First-principles data

| formula | symmetry | case | experimental value | theory | cell volume per atom [Å³ per atom] |
|---|---|---|---|---|---|
| Pb3Si | R3m | - | - | DFT (PBE) | 37.3 |
| rutile SnO2 | - | +1.6% biaxial strain in the (001) plane | unstrained SnO2 (P42/mnm): volume 11.92 Å³/atom (diffraction) | rigid-ion Morse (force field) | 12.2 |
| SiSn | P-6m2 | - | - | GFN1-xTB (tight binding) | 27.2 |
| Cu3O2Se | P-6m2 | - | - | DFT (PBEsol) | 13.3 |